Formula	Space group	Case	expt.	Functional	Remark	Result
HoH3O3	No. 176	-	-	HSE03	-	largest single-site spin moment (m_max) 3.942 μB
cobalt(II) hexafluoroantimonate	No. 2	2D slab, 2-layer stack	-	GAM	-	largest single-site spin moment (m_max) 2.730 μB
gamma-manganese dioxide (001)	No. 12	6.0 Å thick	-	HSE06	not the ground state	largest single-site spin moment (m_max) 2.745 μB
arsenopyrite-type FeAsTe (110)	-	8.2 Å thick	-	EV93	-	largest single-site spin moment (m_max) 2.722 μB
CuC4N6	No. 136	-	CuC4N6 (Pnnm): ordered moment 1.05 μB (powder, for Cu)	r²SCAN+rVV10	-	largest single-site spin moment (m_max) 0.709 μB; median photon energy hν for optical transitions 6.799 eV
InCrO3 (10-11)	No. 148	8.6 Å thick	-	mBEEF	-	largest single-site spin moment (m_max) 2.852 μB
CoAs2O6	No. 162	-	ordered moment 2.66 μB (for Co, low-temperature neutron powder diffraction)	HSE06	not the ground state	largest single-site spin moment (m_max) 2.757 μB
RbCrSe2	No. 164	-	-	HSEsol	-	largest single-site spin moment (m_max) 3.211 μB
SnCr2Te4	No. 141	-	-	r²SCAN+rVV10	doubtful: the moment doesn't fit the electron count, so bands are partly filled on this k-mesh	largest single-site spin moment (m_max) 3.518 μB
VSn4S5Se5	No. 156	neutral point defect Vac_Sn (site 3 of 4), simulation box of 45 atoms	-	LDA	doubtful: the cells may differ in a second way, such as a distortion that only some of them made, so their differences needn't come from the stated change	largest single-site spin moment (m_max) 1.367 μB
Fe5Al2Si	Fmmm	-	-	r2SCAN	-	largest single-site spin moment (m_max) 2.442 μB
Na2IrO4 (001)	No. 12	5.2 Å thick	-	HSE06	-	largest single-site spin moment (m_max) 0.508 μB
BaCuCrTe3 (010)	No. 11	4.2 Å thick	-	HISS	-	largest single-site spin moment (m_max) 3.687 μB
FeCo4Ni	P3m1	(11-20) surface, 3.7 Å film	-	HSE12	doubtful: the run may have ended in a false, metastable or unconverged electronic or spin state	largest single-site spin moment (m_max) 3.350 μB
SrMnF5	No. 15	-	-	LDA	not the ground state	largest single-site spin moment (m_max) 3.604 μB
BaVRuO6	No. 149	-	-	HSE06	not the ground state	largest single-site spin moment (m_max) 1.812 μB; mh* (harmonic average over directions) 1.224 m_e